1. orthorhombic KAgO2 (Cmcm, No. 63): GGA-PBEsol volume 18.8 Å³/atom
2. double perovskite Ba2LuSbO6: MACE-MPA-0 (machine-learned potential) volume 14.9 Å³/atom
3. orthorhombic ordered In0.5Ga0.5S (Ima2, No. 46): GGA-PBEsol (remark: doubtful: two programs disagree under PBEsol) volume 23.1 Å³/atom
4. monoclinic AuVO3 (Cm, No. 8): r²SCAN volume 15.8 Å³/atom
5. cubic WN2 (Fd-3m, No. 227): GGA-PBEsol volume 25.8 Å³/atom [expt.: WN2 (R-3m): volume = 13.18 Å³/atom (diffraction)]
6. Zn2SeS (R3m): MACE-MPA-0 (machine-learned potential) volume 18.3 Å³/atom
7. rhombohedral SrZnO2 (R-3m, No. 166), at 12 GPa: SCAN+rVV10 volume 16.1 Å³/atom [expt.: SrZnO2 (Pnma) at ambient pressure: volume = 13.90 Å³/atom (diffraction)]
8. orthorhombic TiMoRuPt (Ama2, No. 40): HSEsol+SOC volume 14.6 Å³/atom
9. KNaTl2I4 (P2/m), +1.5% uniaxial strain along [100]: r²SCAN volume 41.9 Å³/atom
10. cubic TiAl3 (Pm-3m, No. 221), at 12 GPa: MACE-MPA-0 (machine-learned potential) volume 14.3 Å³/atom
11. triclinic AsP3O4F4 (P1, No. 1): r2SCAN+D4 volume 15.9 Å³/atom
12. monoclinic Ti4TaWAl6 (C2/m, No. 12): MACE-MPA-0 (machine-learned potential) volume 16.0 Å³/atom
13. tetradymite-type Bi2Te2Se (R-3m): rVV10 volume 34.0 Å³/atom
14. rhombohedral ordered Ba0.5Ca0.5F (R-3m, No. 166), uniaxial strain ε = +0.8% along [11-20]: HSE volume 26.7 Å³/atom
15. double perovskite Ba2InSbO6: DFT-LDA volume 13.8 Å³/atom
16. rhombohedral LaInTe2 (R3m, No. 160): mBEEF volume 38.9 Å³/atom